compound, symmetry, system, expt., functional, mean atomic volume [Å³/atom]
C2 Ge1 Si2 Sn1, I-4m2, -, -, HISS, 15.1
Cu1 Li7, Fmmm, -, -, PBEsol, 17.0
CuCd2GaTe4, I-42m, -, -, LDA, 29.5
C3H9ClSi, P2_1/m, at p = 1.5 GPa, "C3H9ClSi (P21/m) at ambient pressure: volume 11.72 Å³/atom (157 K, diffraction)", HSE06+D3, 9.8